Simulation summary

Neutral W on the Te site in WMoSe3Te (P3m1, trigonal) (calculated in a cell of 24 atoms) was studied in rev-vdW-DF2, where its calculated largest gap near EF equals 0.276 eV and its calculated E_LUMO − E_HOMO equals 0.000 eV.
Within TPSS, ScCrC2 (P63/mmc) is found to have a D(E) averaged from about 0.4 eV below to about 0.4 eV above EF of 0.477 states/eV per atom.
Experimentally, VNi2 (Immm) has a volume of 11.57 Å³/atom (diffraction). Pt2Mo-type VNi2 was studied in PET-OMat-S (machine-learned potential), where its cell volume per atom equals 11.4 Å^3/atom.
A neutral Sb monovacancy (site 3 of 5) in ordered In0.2Al0.8Sb (P1, triclinic) (calculated in a cell of 30 atoms) was studied in hybrid DFT (HSE06) (remark: doubtful: the step to a band edge, which was taken from another method's bands, may not hold here), where its calculated E_LUMO − E_HOMO equals 0.000 eV.
Within r2SCAN+rVV10, HfZrN2Br2 (Pmm2, orthorhombic) is found to have a calculated electronic band gap of 2.34 eV.
The (11-20) facet of CdHgSSe (R3m, rhombohedral) (4.3 Å thick) was studied in PBE+D3, where its surface energy γ equals 0.35 J/m2.
Within PBEsol+D3(BJ), copper is found to have a D(E) averaged from about 0.2 eV below to about 0.2 eV above EF of 0.296 states/eV per atom and a Fermi-surface average of vF of 10.97 10⁵ m/s.
Within DFT (r2SCAN), the (001) facet of laurite (ruthenium disulfide) (8.4 Å thick) is found to have a surface energy γ of 1.27 J/m2.
Within DFT-PBEsol, O at the N position (site 1 of 2) in Hf4CN2 (I-4m2, tetragonal) (site fraction 1/10) is found to have a lattice parameter a of 4.518 Å, a c lattice constant of 9.123 Å, an average distance from the impurity site to the 6 nearest atoms of 2.314 Å and a relative change in volume per atom of 0.016 %.
Experiment gives Pb2SnSe3 (alloy, Fm-3m) a band gap of 0.1 eV (film, doped, 2 K, infrared Landau-level magneto-spectroscopy). The (100) facet of Pb2SnSe3 (Immm, orthorhombic) (8.5 Å thick) was studied in DFT (r2SCAN), where its calculated Eg^dir equals 1.240 eV.
Within PET-OMat-S (machine-learned potential), Ag at the Zn position in cubic Laves phase ZrZn2 (site fraction 1/16) is found to have a substitution energy E_sub of 0.65 eV.
Within DFT (r2SCAN), neutral As on the Ga site (site 2 of 6) in Ga6P5As (P3m1, trigonal) (calculated in a cell of 36 atoms) is found to have a mean outward relaxation of the nearest neighbours around the defect of 0.138 Å and a maximum displacement of a host atom from its unrelaxed position of 0.139 Å.